MoNiSi2 (space group P4/nmm) was studied in DFT-HSE06 (remark: without LO-TO splitting), where its highest zone-center phonon equals 468 cm-1.
Within DFT-PBEsol, ZrO₂ (space group C2/m) (remark: without LO-TO splitting) is found to have a highest zone-center phonon of 759 cm-1. Experimentally, ZrO2 (monoclinic, P21/c) has a highest zone-centre phonon of 753 cm⁻¹ (powder, Raman spectroscopy).
Rh₅Sn₃ (space group Cmmm) was studied in DFT-PBEsol (remark: without LO-TO splitting), where its highest zone-center phonon equals 253 cm-1.
Rb₂CaCd₂Te₄ (space group C2/m) was studied in DFT-PBEsol (remark: without LO-TO splitting), where its highest zone-center phonon equals 193 cm-1.
CaYCo₂Ge₂ (space group P-3m1) was studied in HSEsol (remark: without LO-TO splitting), where its highest zone-center phonon equals 250 cm-1.
SbGaO₃ (space group Pcca) was studied in r2SCAN+D3(BJ)-ATM (remark: without LO-TO splitting), where its highest zone-center phonon equals 809 cm-1.
CsSrCO₃F (space group P-6m2) was studied in DFT-PBEsol (remark: without LO-TO splitting), where its highest zone-center phonon equals 1434 cm-1.
Within PET-OMat-S (machine-learned potential), ZrNb₃C₃ (space group R3m) (at 4.5 GPa) (remark: without LO-TO splitting) is found to have a highest zone-center phonon of 648 cm-1.